DFT results

According to revPBE, CuLi2Sb (No. 216) (+1% (001) biaxial strain) (remark: without LO-TO splitting) has a highest optical phonon frequency at Γ of 340 cm-1.
At the PBE level, In2RuLi (No. 225) (remark: doubtful: the differences between the cells may be largely numerical noise or rounding; without LO-TO splitting) shows a highest optical phonon frequency at Γ of 356 cm-1.
According to PBEsol, BiYSbO4Br (No. 139) (-0.75% (001) biaxial strain) (remark: without LO-TO splitting) has a highest optical phonon frequency at Γ of 574 cm-1.
At the PET-OMAD-S (machine-learned potential) level, D019 yttrium trialuminide (No. 194) (-1.2% (0001) biaxial strain) (remark: without LO-TO splitting) shows a highest optical phonon frequency at Γ of 310 cm-1.
According to PET-MAD-S 1.6+D3(BJ) (machine-learned potential), InTe (indium(II) telluride) (No. 160) (remark: without LO-TO splitting) has a highest optical phonon frequency at Γ of 207 cm-1.
According to PBEsol, Ag5PS4Cl2 (No. 38) (remark: without LO-TO splitting) has a highest optical phonon frequency at Γ of 500 cm-1.
According to PET-OMat-S (machine-learned potential), InYN2 (No. 166) (remark: without LO-TO splitting) has a highest optical phonon frequency at Γ of 558 cm-1.
According to optB88-vdW, monoclinic indium(II) selenide (remark: without LO-TO splitting) has a highest optical phonon frequency at Γ of 204 cm-1. Experiment gives InSe (γ (3R), R3m) a highest zone-centre phonon of 225 cm⁻¹ (single crystal, A1 nonpolar mode, Raman scattering).
At the PBE+D3(BJ) level, PbHgSeTe (No. 160) (remark: without LO-TO splitting) shows a highest optical phonon frequency at Γ of 152 cm-1.
At the SevenNet-l3i5+D3(BJ) (machine-learned potential) level, Au3AsSe3 (R3c) (remark: without LO-TO splitting) shows a highest optical phonon frequency at Γ of 240 cm-1.
At the PBEsol level, In2Ca2O5 (No. 46) (remark: without LO-TO splitting) shows a highest optical phonon frequency at Γ of 652 cm-1.
At the revPBE level, GeSiO4 (No. 65) (fixed TiSiO4 cell) (remark: without LO-TO splitting) shows a highest optical phonon frequency at Γ of 786 cm-1.
According to SevenNet-0 (machine-learned potential), Ba2ZrSnO6 (P4/mmm) (remark: without LO-TO splitting) has a highest optical phonon frequency at Γ of 708 cm-1.
At the PBEsol level, MoWN2 (No. 25) (remark: without LO-TO splitting) shows a highest optical phonon frequency at Γ of 583 cm-1.
At the PBE level, In2Sc3N5 (No. 139) (biaxially strained by +1.5% in the (001) plane, cell otherwise fixed) (remark: without LO-TO splitting) shows a highest optical phonon frequency at Γ of 601 cm-1.
At the SevenNet-0 (machine-learned potential) level, TlAgI2 (No. 140) (+0.5% (001) biaxial strain) (remark: without LO-TO splitting) shows a highest optical phonon frequency at Γ of 105 cm-1.
According to SevenNet-0 (machine-learned potential), SrCl2 (strontium dichloride) (No. 58) (fixed CaCl2 cell) (remark: without LO-TO splitting) has a highest optical phonon frequency at Γ of 243 cm-1.
According to PBEsol, AlGa2P3 (No. 119) (remark: without LO-TO splitting) has a highest optical phonon frequency at Γ of 445 cm-1.
At the r2SCAN level, cubic trilithium antimonide (remark: without LO-TO splitting) shows a highest optical phonon frequency at Γ of 335 cm-1.
At the r²SCAN+rVV10 level, BiTeCl (bismuth tellurium chloride) (No. 186) (+2% (0001) biaxial strain) (remark: without LO-TO splitting) shows a highest optical phonon frequency at Γ of 189 cm-1.
According to LDA, InAlN2 (No. 166) (+0.75% strain applied along the [0001] axis) (remark: without LO-TO splitting) has a highest optical phonon frequency at Γ of 617 cm-1.
According to MACE-MPA-0 (machine-learned potential), CoMnLi2P2 (No. 115) (+1% (001) biaxial strain) (remark: without LO-TO splitting) has a highest optical phonon frequency at Γ of 360 cm-1.
At the PET-MAD-S 1.6+D3(BJ) (machine-learned potential) level, Al2Sc3Y2N7 (No. 44) (remark: without LO-TO splitting) shows a highest optical phonon frequency at Γ of 743 cm-1.
At the PET-OMat-S (machine-learned potential) level, CuGeP2 (I-42d) (remark: without LO-TO splitting) shows a highest optical phonon frequency at Γ of 344 cm-1.
According to PET-OMat-S (machine-learned potential), Ga2MoHf6 (No. 189) (remark: without LO-TO splitting) has a highest optical phonon frequency at Γ of 196 cm-1.
According to CHGNet 0.3.0 (machine-learned potential), CaC2-type barium dicarbide (remark: without LO-TO splitting) has a highest optical phonon frequency at Γ of 1859 cm-1. When BaC2 (I4/mmm) is measured, the highest zone-centre phonon is 1832 cm⁻¹ (powder).
At the PBEsol level, SnMoSi (No. 153) (-3% (0001) biaxial strain) (remark: without LO-TO splitting) shows a highest optical phonon frequency at Γ of 346 cm-1.
According to PBE, SnSiC2 (No. 115) (+2.4% (001) biaxial strain) (remark: without LO-TO splitting) has a highest optical phonon frequency at Γ of 656 cm-1.
At the PBE level, ZnBeSeTe (No. 156) (+0.75% (0001) biaxial strain) (remark: without LO-TO splitting) shows a highest optical phonon frequency at Γ of 489 cm-1.
At the PBE level, Al4P2AsSb (No. 25) (+1.5% strain along the [100] axis, no transverse cell relaxation) (remark: without LO-TO splitting) shows a highest optical phonon frequency at Γ of 383 cm-1.
According to PBE, BaNCSCl (No. 11) (+1.5% strain applied along the [010] axis) (remark: without LO-TO splitting) has a highest optical phonon frequency at Γ of 2077 cm-1.
At the PBE+D3(BJ) level, Ga4TeSe2S (No. 156) (-1.5% (0001) biaxial strain) (remark: without LO-TO splitting) shows a highest optical phonon frequency at Γ of 327 cm-1.